Simulation summary

| formula | symmetry | expt. | method | remark | calculated electronic band gap [eV] |
|---|---|---|---|---|---|
| Li2ZnSnS4 | Pc, no. 7 | band gap 2.87 eV (powder, diffuse reflectance) | HSE06 | - | 3.37 |
| Li2Cd2O3 | C2/m, no. 12 | - | r2SCAN | - | 0.85 |
| ordered CuAlSe1.5S0.5 | C2, no. 5 | - | HSE06 | - | 2.51 |
| SrLa2Te4 | I-42d, no. 122 | - | G0W0 with spin-orbit coupling | - | 2.03 |
| Y3In5O12 | Ia-3d | - | GW (G₀W₀@r2SCAN) | - | 3.90 |
| NaSbTe2 | R-3m | NaSbTe2 (alloy, Fm-3m): band gap 0.47 eV | HSE06 | - | 1.15 |
| KAuO2 | Pmmm | - | HSE06 | - | 2.87 |
| Sr2Sc2O5 | Ima2, no. 46 | - | GW (G₀W₀@r2SCAN) | - | 5.30 |
| GaTh5Se4 | I4/m | - | r2SCAN | - | 0.00 |
| Li2CN2 | I4/mmm | - | an optimally tuned hybrid | - | 6.69 |
| Sb | I-43m, no. 217 | Sb (amorphous): band gap 0.1 eV | HSE06 | - | 1.42 |
| MgFe2O(PO4)2 | Pnma, no. 62 | - | r2SCAN+U | - | 2.30 |
| P4S5 | P21/m, no. 11 | - | DD-r2SCANH | - | 3.68 |
| CaAl2O4 | P6322, no. 182 | - | DD-RSH-CAM | - | 7.06 |
| Na2PdH4 | I4/mmm, no. 139 | - | r2SCANh | - | 3.27 |
| LiAuS | Fddd | - | HSE06 | - | 2.22 |
| Ag2BeSnSe4 | I-42m, no. 121 | - | r2SCAN+rVV10 | - | 0.16 |
| Ca6HfO8 | Fm-3m | - | G0W0 with spin-orbit coupling | - | 6.94 |
| Li2PbGeS4 | I-42m, no. 121 | band gap 2.41 eV (tetragonal) | HSE06 | - | 3.05 |
| S2Br2 | Aea2 | - | an optimally tuned hybrid with spin-orbit coupling | - | 3.90 |
| LiScSe2 | Fd-3m | - | r2SCAN+rVV10 | - | 1.34 |
| DyAuSn | P63mc, no. 186 | - | r2SCAN | 4f levels left out | 0.00 |
| La2O2Te | I4/mmm, no. 139 | - | HSE06 | - | 2.77 |
| ordered Mg0.75Zn0.25S | Pmn21, no. 31 | - | r2SCAN | - | 3.77 |
| Ba5Y8Mn4O21 | I4/m, no. 87 | - | HSE06 | - | 3.24 |
| Sr3GeBr2 | Immm, no. 71 | - | r2SCAN | - | 0.31 |
| ordered In0.25Ga1.75O3 | P-1, no. 2 | - | G0W0 with spin-orbit coupling | - | 4.60 |
| Gd2HgO4 | P-3m1, no. 164 | - | HSE06 | - | 3.81 |
| AcBi3S6 | P21/m, no. 11 | - | HSE06 with spin-orbit coupling | - | 1.36 |
| RbSi2O4(OH) | C2/m, no. 12 | - | HSE06 | - | 6.51 |
| YSbS4 | P-1, no. 2 | - | HSE06 | - | 2.38 |
| BiTa2O6F | Imma, no. 74 | - | HSE06 | - | 3.78 |